At the r²SCAN level, In substituting for Nb in fergusonite LaNbO4 in C2/c (1 in 4) shows a total magnetization of the cell of 2 μB and a maximum site-projected spin moment of 0.734 μB. At the r2SCAN+D3(BJ)-ATM level, the (110) surface of Li2CaGe in Fm-3m (6.9 Å film) shows a surface energy σ of 1.0 J m-2. At the N12-SX level, the (001) surface plane of IrSbTe in No. 198 (9.6 Å slab) shows a calculated smallest valence-to-conduction band gap at the same k-point of 0.850 eV. According to HSE, a Li dopant on a Nb site in Cu3Au-type Ir3Nb (1 out of 8) (remark: doubtful: it includes the strain energy of another functional's geometry) has a ΔE_sub of 2.8 eV. At the LDA level, Nb4Ba3O12 in No. 229 (remark: doubtful) shows a D(E) averaged from about 0.4 eV below to about 0.4 eV above EF of 0.173 states/eV per atom. According to SG4, CuAgBa2 in No. 160 has a D(E) averaged from about 0.4 eV below to about 0.4 eV above EF of 0.766 states/eV per atom. According to HSE12, the (001) surface plane of BiLaO4 in No. 15 (4.1 Å slab) has a calculated smallest valence-to-conduction band gap at the same k-point of 2.991 eV. According to BLYP, PdF2-type cobalt difluoride (remark: not the ground state) has a D(E) averaged from about 0.4 eV below to about 0.4 eV above EF of 1.185 states/eV per atom, a spin polarization P close to the Fermi level of -99.72 % and a maximum site-projected spin moment of 2.663 μB. As measured, CoF2 (P42/mnm) has an ordered moment of 2.57 μB (for Co, at a low temperature). According to r2SCAN+rVV10, the (100) surface plane of Ni2CoVSi5 in No. 44 (7.6 Å slab) has an E_vac − EF of 4.8 eV. At the HSE level, a neutral Ga-on-In antisite in GaIn2BSb4 in No. 25 (supercell size: 32 atoms, reference: pure elements) (remark: doubtful: it includes the strain energy of another functional's geometry) shows an E_f of -0.2 eV. At the SevenNet-0 (machine-learned potential) level, the (100) surface plane of yttrium orthotantalate in No. 109 (10.4 Å slab) shows a surface energy σ of 0.7 J m-2. At the GGA-PBEsol level, neutral H at an interstitial site in Al9MoNbTa in No. 42 (36-site supercell) shows a D(E) averaged from about 0.4 eV below to about 0.4 eV above EF of 0.332 states/eV per atom.